1. LaPd4In2 (I4/mmm): r2SCAN e-ph resistivity at 300 K (I ∥ ab) 15.21 micro-ohm cm, c-axis electron-phonon resistivity at 300 K 16.95 micro-ohm cm, dimensionless electron–phonon coupling λ_el-ph 0.381, electron mean free path at 300 K 9.079 nm
2. Zn2CaO3 (No. 186): r2SCAN lowest q = 0 optical phonon frequency ν_opt (minus sign if imaginary) 22.74 cm⁻¹, isotropic average of the lattice thermal conductivity tensor at 300 K 11.11 W/m·K, κ_ph(300 K) perpendicular to the c axis 12.91 W/m·K, phonon thermal conductivity along the c-axis at 300 K 7.513 W/m·K, average κ_L at 300 K (isotopically pure) 11.49 W/m·K
3. SnO2 (No. 12): rigid-ion Morse (force field) volume per atom 14 Å³ per atom; vs expt.: SnO2 (P42/mnm): volume 11.92 Å³/atom (diffraction)
4. BSbO4 (No. 216): MACE-MPA-0 (machine-learned potential) (remark: without LO-TO splitting) highest optical phonon frequency at Γ 1084 cm⁻¹
5. C6N4 (P21/c), at 1.5 GPa: r²SCAN+D3(BJ) volume per atom 14 Å³ per atom
6. C2HgN2S2 (C2/m): HSE06+BSE E_b (lowest direct exciton) 1.160 eV
7. YAg2Al3 (P6/mmm): BLYP electronic density of states near the Fermi level (within about 0.2 eV) 0.304 states/eV per atom
8. TaSc2LiO6 (No. 146), under biaxial strain of +2.25% in the (0001) plane, other dimensions fixed: PBEsol (remark: without LO-TO splitting) highest optical phonon frequency at Γ 713 cm⁻¹
9. o-HfO2 (No. 29), +1% strain applied along the [100] axis: r2SCAN cell parameter a 5.299 Å, cell length b 5.016 Å, cell length c 5.051 Å, D_calc 10.41 g/cc, mean nearest-neighbor separation 2.058 Å, minimum distance from O to its nearest neighbors 2.030 Å; vs expt.: unstrained HfO2 (tetragonal, P42/nmc): density 10 g/cm³ (high-temperature form)
10. SnZr2S2Se4 (No. 156), -2.4% strain applied along the [11-20] axis: r²SCAN+rVV10 computed bandgap 0.3 eV
11. Hf2SiN (No. 71): HSE06 computed bandgap 0.0 eV
12. InAgY4 (No. 123): r2SCAN ρ(300 K) 111 micro-ohm cm
13. TiZnO3 (No. 36), +1.5% strain applied along the [010] axis: r²SCAN+D3(BJ) ⟨ε_∞⟩ 5.488, long-wavelength refractive index n_∞ averaged over polarisation directions 2.343
14. SnAuCa2 (No. 123): rev-vdW-DF2 (remark: doubtful: it includes the strain energy of another functional's geometry) ΔE_f -0.8 eV/atom
15. VNb3Ta4 (No. 123): PET-OMat-S (machine-learned potential) volume per atom 18 Å³ per atom
16. Cu2YMg (No. 194): LDA electronic density of states near the Fermi level (within about 0.2 eV) 0.749 states/eV per atom